We ran HSE06@PBE on RbKS3 (Cmc21) and found that its calculated smallest direct gap is 2.452 eV. We ran DFT (PBE) on the (110) surface of zinc-blende GaP (F-43m) (5.8 Å film) and found that its calculated smallest direct gap is 0.918 eV. When bulk GaP (F-43m) is measured, the smallest direct gap is 2.8 eV. When epsilon-iron monosilicide is calculated with DFT-LDA (remark: doubtful: the gap is so narrow that the bands may be crossed or inverted), the calculated smallest direct gap is 0.148 eV. Experiment gives it a smallest direct gap of 0.08 eV (single crystal, 4.2 K, infrared reflectivity and THz spectroscopy). When strontium iodide (SrI2) (Pnma) is calculated with GLLB-SC, the calculated smallest direct gap is 6.620 eV. We ran HSE06@PBE on LiBiBr4 (lithium bismuth bromide) (C2/m) and found that its calculated smallest direct gap is 3.479 eV. We ran r2SCAN meta-GGA on Ge2Bi2Se5 (P-3m1) and found that its calculated smallest direct gap is 0.633 eV. We ran HSEsol on OsSbSe (P21/c) and found that its calculated smallest direct gap is 2.000 eV. When TiPdSi (F-43m) is calculated with DFT (PBEsol), the calculated smallest direct gap is 1.531 eV. We ran HSE06@PBE on the (110) surface of RhTaO4 (rhodium tantalum oxide) (I41md) (slab thickness = 7.1 Å) and found that its calculated smallest direct gap is 2.103 eV. We ran HSE06@PBE on an In2Al3P4As(100) slab (Imm2) (slab thickness = 6.0 Å) and found that its calculated smallest direct gap is 1.419 eV. We ran PBE0@PBE on an ordered Cd0.5Zn0.5Se(11-20) slab (P3m1) (slab thickness = 4.2 Å) and found that its calculated smallest direct gap is 3.958 eV. When bulk Cd0.5Zn0.5Se (alloy, F-43m) is measured, the band gap is 2.1 eV (experimental value quoted from Adachi's 2009 compilation). We ran vdW-DF-cx on InTaS2Se2 (Pm) (remark: doubtful: the gap is so narrow that the bands may be crossed or inverted) and found that its calculated smallest direct gap is 0.294 eV. We ran HSE06@PBE on a sheet of WMoSe4 (Pmma) (2 layers) and found that its calculated smallest direct gap is 1.816 eV. Experimentally, bulk WMoSe4 (alloy, P63/mmc) has a smallest direct gap of 1.6 eV (80 K, reflectance). We ran HSE06@PBE on the (11-20) surface of LiInS2 (R3m) (7.5 Å film) and found that its calculated smallest direct gap is 3.581 eV. In the lab, bulk LiInS2 (Pna21) shows a band gap of 3.6 eV. When the (010) surface of bismuth selenoiodide (BiSeI) (Pnma) (slab thickness = 4.2 Å) is calculated with HSEsol, the calculated smallest direct gap is 2.788 eV. Experimentally, BiSeI (Pnma) has a smallest direct gap of 1.39 eV (film, room-temperature photoluminescence peak). We ran DFT (PBE) on the (101) surface of SnSi2 (tin silicide) (I41/amd) (4.0-Å-thick slab passivated with hydrogen) and found that its calculated smallest direct gap is 1.310 eV.